[DFT-PBEsol] Hf4N5Nb [I4/m]: bulk modulus = 292 GPa
[r²SCAN+rVV10] ZnAs [Pbca]: bulk modulus = 76 GPa
[DFT (r2SCAN)] Th2S3-type O3Ti2: bulk modulus = 259 GPa [lab value: bulk modulus 296 GPa (powder, synchrotron X-ray diffraction in a diamond anvil cell)]
[DFT (r2SCAN)] CsMn2P2 [I4/mmm]: bulk modulus = 31 GPa